First-principles data

formula	symmetry	functional	remark	highest-frequency Γ mode without LO–TO splitting [1/cm]	measured
Sr(SeCN)2	C2/c, no. 15	r2SCAN+rVV10	without LO-TO splitting	2088	-
Ca5O(O2)4	R-3m, no. 166	DFT-HSE06	without LO-TO splitting	998	-
Ba(N3)2 (barium azide)	C2/m, no. 12	DFT-HSE06	without LO-TO splitting	2215	-
SrCaZr2O6	P42mc, no. 105	DFT-r2SCAN	without LO-TO splitting	780	-
MgMoO4 (magnesium molybdate)	Cmcm, no. 63	DFT (LDA)	without LO-TO splitting	971	-
Ba2LaNbO6	C2/m	DFT-r2SCAN	without LO-TO splitting	763	-
Na2PdTe2	Cmc21, no. 36	DFT-r2SCAN	without LO-TO splitting	196	-
Na2Ag2Br3Cl	P4/mmm, no. 123	DFT-PBEsol	without LO-TO splitting	202	-
Ba3Zr2Te2S5	I4/mmm	r2SCAN+rVV10	without LO-TO splitting	378	-
ordered K0.7Na0.3Cl	Cmmm, no. 65	DFT-r2SCAN	without LO-TO splitting	205	-
ordered Rb0.5Li0.5Cl	Cmcm, no. 63	r2SCAN+rVV10	without LO-TO splitting	392	-
Ca(ClO2)2	P-1	r2SCAN+rVV10	without LO-TO splitting	826	-
Na4Nb3SbO12	R3c	DFT-r2SCAN	without LO-TO splitting	920	-
KCuTe2	P4/mbm, no. 127	r2SCAN+rVV10	without LO-TO splitting	248	-
KSeCN	P-1	r2SCAN+rVV10	without LO-TO splitting	2114	KSeCN (P21/c): highest zone-centre phonon = 2074 cm⁻¹ (powder, Raman)
V2Mo2O11	C2, no. 5	r2SCAN+rVV10	without LO-TO splitting	1012	-
Li2(NH3)CN2	P1, no. 1	r2SCAN+rVV10	without LO-TO splitting	3566	-
SiNCl	Pmmn, no. 59	r2SCAN+D4	without LO-TO splitting	1018	-
CaMgZr2N4	I-4m2, no. 119	DFT-r2SCAN	without LO-TO splitting	560	-
KZn(CO3)F	P-6, no. 174	DFT-r2SCAN	without LO-TO splitting	1451	-
RbHClF	Ima2, no. 46	DFT-r2SCAN	without LO-TO splitting	2574	-
ThO(CO3)	Amm2	r2SCAN+rVV10	without LO-TO splitting	1464	-
ordered K0.25Na0.75Cl	Pm-3m, no. 221	r2SCAN+rVV10	without LO-TO splitting	259	-
Y2Te5O13	P-1, no. 2	r2SCAN+rVV10	without LO-TO splitting	821	-